Zr6FeGa2 (P-62m) by r2SCAN => calculated bandgap energy 0.00 eV
CaP2 (Pna2_1) by r2SCAN => calculated bandgap energy 1.29 eV
AsBeGeP (Cc) by r2SCAN => volume per atom 18.6 Å³/atom
FeMn5 (Cmmm), (021) slab by r2SCAN => specific surface energy 2.02 J/m^2
C15 TaV2 (Fd-3m), (110) slab by r2SCAN => specific surface energy 2.90 J/m^2
ClK by diffusion Monte Carlo on cohesion (with LDA's fixed nodes, against r2SCAN) => cohesive energy correction ΔE_coh from diffusion quantum Monte Carlo 0.04 eV atom⁻¹
Cu2SnTh2 (P4/mbm) by r2SCAN+rVV10 => formation energy from the elements -0.38 eV atom⁻¹
chalcopyrite N2NaP (I-42d) by AFQMC on cohesion (against r2SCAN) => cohesive energy correction ΔE_coh from AFQMC 0.03 eV atom⁻¹
Ir3Si2 (P-3m1) by the RPA on formation and cohesion (on r2SCAN's orbitals) => RPA cohesive energy 6.71 eV atom⁻¹, formation energy from exact exchange plus RPA correlation (EXX+RPA) -0.58 eV atom⁻¹
La3Ni4Si4 (Immm) by r2SCAN => volume per atom 18.5 Å³/atom
As2Se6SnTl2 (P-3) by HSE06 with spin-orbit coupling => ΔE_g (smallest vertical gap minus band gap, HSE06 with SOC) 0.24 eV, HSE06 band gap reduction due to spin-orbit coupling 0.03 eV
As3Ga4P (P-43m) by r2SCAN+rVV10 => crystal density 5.08 g/cm3, E_hull (compound itself excluded from the hull) 6 meV/atom, cohesive energy E_c 3.56 eV atom⁻¹
F5SrTl (C2/c) by r2SCAN => formation energy from the elements -3.00 eV atom⁻¹
BNaO2 (R-3c) by r2SCAN => crystal density 2.54 g/cm3, E_hull (compound itself excluded from the hull) -27 meV/atom, cohesive energy E_c 5.67 eV atom⁻¹; vs experimental value: density 2.464 g/cm³ (hexagonal)
cubic Cl3CsSn (Pm-3m), (221) slab by r2SCAN+rVV10 => specific surface energy 0.19 J/m^2
Ga2MnNi9 (P4/mmm) by r2SCAN => modulus of rigidity 92 GPa, modulus of elasticity 238 GPa
CuGe2P3 (Cc) by derived from DFT (r2SCAN) => r2SCAN mean-field band gap underlying one-shot GW 0.18 eV
CaO7V3 (Pnma) by r2SCAN+U => volume per atom 13.0 Å³/atom; vs experimental value: volume 13.00 Å³/atom (212 K, diffraction)
AlCo4Mn3 (I4/mmm), (314) slab by r2SCAN => specific surface energy 2.56 J/m^2
Hf2Ta2C3 (R-3m), (10-17) surface by r2SCAN => E_vac − E_F 4.04 eV
Al4CoFe2 (I4/mmm) by r2SCAN => largest atom-resolved magnetic moment 1.87 Bohr magnetons, net magnetization 0.27 T, absolute spin polarisation at the Fermi level 5 %
Cd3HgTe4 (P-43m) by HSE06 => calculated min. direct gap 1.12 eV; vs experimental value: Cd0.75Hg0.25Te (alloy, F-43m): optical gap 1.03 eV (film, electrodeposited, annealed at 300 C, optical absorption)
Mn2O8Ti3 (Pmna) by HSE06 => net spin moment 0.00 μ_B/atom
Pd2Ag5Au2 (P-1), (-211) surface by r2SCAN => E_vac − E_F 4.69 eV
CuInSTe (Cc), light: 638, lifetime: 1, gap: HSE06, bands: semilocal by AMSET (on r2SCAN's bands) => μ_e in the photovoltaic cell 1303.5 cm²/(V s), hole mobility in the cell 52.9 cm²/(V s)
PaV3O6 (R3), (01-12) surface by r2SCAN+rVV10 (remark: may be polar) => specific surface energy 1.56 J/m^2
minyulite (KAl2(PO4)2F·4H2O) by HSE06+D3 => calculated bandgap energy 7.08 eV
Ge3SSe2 (C2/m) by r2SCAN+rVV10 => formation energy from the elements -0.16 eV atom⁻¹
FeNi14Ti (P4/mmm), (100) slab by r2SCAN => specific surface energy 2.51 J/m^2
BrF4NO (I4cm) by r2SCAN+rVV10 => net spin moment 0.00 μ_B/atom
Y3ZnIn2 (P-3m1) by the RPA on a reaction (on r2SCAN's orbitals) => energy released by reactive uptake of H2 in the random-phase approximation 2.17 eV per molecule
ClFeTb (R-3m) by r2SCAN => crystal density 6.07 g/cm3, E_hull (compound itself excluded from the hull) 57 meV/atom, Fermi-level density of states 0.31 per eV per atom